tetragonal BaCu2O2 [I41/amd]
functional: r2SCANh
volume: 16.4 Å³ per atom
experiment: volume 16.48 Å³/atom (diffraction)

tetragonal Sr3Sc2O6 [I4/mmm]
functional: DFT (r2SCAN)
volume: 15.0 Å³ per atom

PdAg2Au2 [C2/m]
functional: DFT (r2SCAN)
volume: 16.8 Å³ per atom

orthorhombic TaVCo [Amm2]
functional: DFT (r2SCAN)
volume: 13.8 Å³ per atom

tetragonal TcAl2 [I4/mmm]
functional: DFT (r2SCAN)
volume: 14.3 Å³ per atom

orthorhombic Sc2InSe4 [Cmcm]
functional: r2SCAN+rVV10
volume: 23.4 Å³ per atom

tetragonal ZrGeTe [P4/nmm]
functional: r2SCAN+D4
volume: 23.2 Å³ per atom
experiment: volume 21.42 Å³/atom (diffraction)

monoclinic Tb2SnSe4 [P2/m]
functional: r2SCAN+rVV10
volume: 28.9 Å³ per atom

tetragonal KPrMo2O8 [I-4]
functional: DFT (r2SCAN)
volume: 14.6 Å³ per atom

trigonal V2C (divanadium carbide) [P-3m1]
functional: DFT-PBEsol
volume: 10.6 Å³ per atom
experiment: V2C (Pbcn): volume 10.99 Å³/atom (diffraction)

orthorhombic Na2MgSi2O6 [Fdd2]
functional: DFT (r2SCAN)
volume: 12.9 Å³ per atom

Hf15OsGe16 [Cm]
functional: DFT-PBEsol
volume: 17.7 Å³ per atom